Calculated properties

RuNiGe2 in Pmn21 by r²SCAN -> lattice constant a 3.165 Å, lattice constant b 5.593 Å, lattice constant c 6.371 Å, density 8.982 g/cm³, mean distance to the nearest neighbour 2.405 Å, shortest distance from Ni to its first shell of neighbours 2.418 Å
SnCl4 in P2/c by PBE+D3(BJ) -> lattice constant a 6.368 Å, lattice constant b 7.293 Å, lattice constant c 6.232 Å, density 3.149 g/cm³, mean distance to the nearest neighbour 2.420 Å, β of the conventional cell 108.3 °
NbMoAs$_{2}$ in Pmm2, #25, +2% biaxial strain in the (010) plane by PBEsol -> lattice constant a 3.415 Å, lattice constant b 3.335 Å, lattice constant c 5.919 Å, density 8.343 g/cm³, mean distance to the nearest neighbour 2.574 Å, shortest distance from Mo to its first shell of neighbours 2.567 Å
SiO2 in C2, at 5 GPa by PBE -> lattice constant a 7.384 Å, lattice constant b 11.87 Å, lattice constant c 4.822 Å, density 2.109 g/cm³, mean distance to the nearest neighbour 1.615 Å, shortest distance from O to its first shell of neighbours 1.596 Å [experimental value: SiO2 (hexagonal) at ambient pressure: density = 2650 kg/m³, or 2.65 g/cm³ (298 K)]
In4AlBN6 in P3m1, at 4 GPa by PBEsol -> lattice constant a 3.325 Å, lattice constant c 16.02 Å, density 6.289 g/cm³, mean distance to the nearest neighbour 1.935 Å, shortest distance from In to its first shell of neighbours 2.093 Å, longest distance from In to its first shell of neighbours 2.149 Å
CaCO$_{3}$ in Pnma, #62, -0.8% biaxial strain in the (001) plane by r²SCAN -> lattice constant a 6.549 Å, lattice constant b 8.449 Å, lattice constant c 4.499 Å, density 2.671 g/cm³, mean distance to the nearest neighbour 1.503 Å, shortest distance from C to its first shell of neighbours 1.284 Å [experimental value: CaCO3 (Pnma): a = 7.158, b = 8.476, c = 4.129 Å (diffraction, on the paper's own axes); unstrained CaCO3 (aragonite, Pnma): density = 2.93 g/cm³ (specific gravity)]
rock-salt LaS in Fm$\bar{3}$m, #225 by PBEsol -> lattice constant a 5.804 Å, density 5.809 g/cm³, mean distance to the nearest neighbour 2.902 Å [experimental value: a = 5.842 Å (NaCl type), density = 5.61 g/cm³ (x-ray)]
Co3Ni3Cu2 in Pmm2, -1% biaxial strain in the (100) plane by PBEsol -> lattice constant a 2.455 Å, lattice constant b 4.837 Å, lattice constant c 7.064 Å, density 9.500 g/cm³, mean distance to the nearest neighbour 2.415 Å, shortest distance from Cu to its first shell of neighbours 2.417 Å
Ga$_{4}$NPSb$_{2}$ in R3m, #160, at 1 GPa by PBEsol -> lattice constant a 3.906 Å, lattice constant c 39.11 Å, density 5.468 g/cm³, mean distance to the nearest neighbour 2.298 Å, mean distance from the Ga site to its first shell of neighbours 2.410 Å
Co$_{2}$MoSi$_{3}$ in Pmc2$_{1}$, #26 by PBE -> lattice constant a 3.442 Å, lattice constant b 8.731 Å, lattice constant c 5.144 Å
ordered Ga$_{0.5}$Al$_{0.5}$P in R3m, #160 by PBE -> lattice constant a 3.893 Å, lattice constant c 76.26 Å, density 3.158 g/cm³, mean distance to the nearest neighbour 2.382 Å, shortest distance from P to its first shell of neighbours 2.380 Å, longest distance from P to its first shell of neighbours 2.390 Å
Ge2ZrNbO6 in Pmm2 by PBEsol -> lattice constant a 3.968 Å, lattice constant b 7.979 Å, lattice constant c 4.238 Å, density 5.263 g/cm³, mean distance to the nearest neighbour 1.989 Å
rock-salt YS in Fm$\bar{3}$m, #225, at 0.5 GPa by PBEsol -> lattice constant a 5.449 Å, density 4.966 g/cm³, mean distance to the nearest neighbour 2.725 Å, shortest distance from S to its first shell of neighbours 2.725 Å, longest distance from S to its first shell of neighbours 2.725 Å, change in volume -0.466 % [experimental value: YS (NaCl type, Fm-3m) at ambient pressure: a = 5.466 Å; YS (cubic, Fm-3m) at ambient pressure: density = 4.95 g/cm³ (theoretical density)]
Rb$_{2}$Cu$_{2}$Ti$_{2}$PN$_{3}$ in Fmm2, #42 by PBEsol -> lattice constant a 7.332 Å, lattice constant b 7.345 Å, lattice constant c 13.58 Å, density 4.238 g/cm³, mean distance to the nearest neighbour 2.196 Å
Zn4S3Te in Cm, at 2 GPa by PBE -> lattice constant a 14.61 Å, lattice constant b 3.944 Å, lattice constant c 6.803 Å, density 4.643 g/cm³, mean distance to the nearest neighbour 2.378 Å, shortest distance from S to its first shell of neighbours 2.332 Å
Ir$_{3}$Te$_{5}$Se in Cm, #8, +1.6% biaxial strain in the (010) plane by PBE -> lattice constant a 20.23 Å, lattice constant b 3.980 Å, lattice constant c 5.447 Å, density 9.801 g/cm³, mean distance to the nearest neighbour 2.635 Å, shortest distance from Ir to its first shell of neighbours 2.566 Å
NbW$_{3}$S$_{2}$Se$_{6}$ in Cm, #8, -0.8% biaxial strain in the (001) plane by PBE+D3(BJ) -> lattice constant a 25.48 Å, lattice constant b 3.258 Å, lattice constant c 5.697 Å, density 8.501 g/cm³, mean distance to the nearest neighbour 2.478 Å, shortest distance from S to its first shell of neighbours 2.413 Å
Sr$_{2}$SnS$_{4}$ in Ama2, #40, +2.4% biaxial strain in the (010) plane by PBEsol -> lattice constant a 10.19 Å, lattice constant b 10.06 Å, lattice constant c 7.382 Å, density 3.709 g/cm³, mean distance to the nearest neighbour 2.561 Å, shortest distance from S to its first shell of neighbours 2.406 Å [experimental value: Sr2SnS4 (Ama2): a = 9.977, b = 10.311, c = 7.243 Å (diffraction, on the paper's own axes); unstrained Sr2SnS4 (orthorhombic): density = 3.66 g/cm³ (alternative orthorhombic cell, X-ray density)]
ordered Zr$_{0.5}$Ti$_{0.5}$Si in Pmn2$_{1}$, #31, -1.5% biaxial strain in the (001) plane by PBE -> lattice constant a 3.672 Å, lattice constant b 6.670 Å, lattice constant c 5.224 Å, density 5.069 g/cm³, mean distance to the nearest neighbour 2.524 Å, shortest distance from Si to its first shell of neighbours 2.421 Å
ordered MoS$_{0.25}$Se$_{0.25}$Te$_{1.5}$ in Pm, #6 by rev-vdW-DF2 -> lattice constant a 5.978 Å, lattice constant b 3.457 Å, lattice constant c 13.87 Å, density 7.305 g/cm³, mean distance to the nearest neighbour 2.605 Å, β of the conventional cell 90.03 °
CuNbO3 in R-3c, -2% biaxial strain in the (0001) plane by PBE -> lattice constant a 5.106 Å, lattice constant c 14.75 Å, density 6.117 g/cm³, mean distance to the nearest neighbour 1.966 Å, shortest distance from O to its first shell of neighbours 1.954 Å, longest distance from O to its first shell of neighbours 2.010 Å
MgCuP in Pnma, #62, +1% biaxial strain in the (100) plane by PBEsol -> lattice constant a 6.423 Å, lattice constant b 3.853 Å, lattice constant c 7.115 Å, density 4.483 g/cm³, mean distance to the nearest neighbour 2.463 Å, shortest distance from P to its first shell of neighbours 2.398 Å [experimental value: MgCuP (Pnma): a = 6.538, b = 3.839, c = 7.175 Å (powder XRD, on the paper's own axes)]
In$_{2}$AlAs$_{3}$ in I$\bar{4}$m2, #119 by PBE -> lattice constant a 4.263 Å, lattice constant c 18.09 Å, density 4.863 g/cm³, mean distance to the nearest neighbour 2.586 Å
VSiC$_{2}$ in P6$_{3}$mc, #186 by r²SCAN -> lattice constant a 3.099 Å, lattice constant c 10.51 Å, density 3.917 g/cm³, mean distance to the nearest neighbour 1.905 Å, shortest distance from Si to its first shell of neighbours 1.880 Å, longest distance from Si to its first shell of neighbours 1.922 Å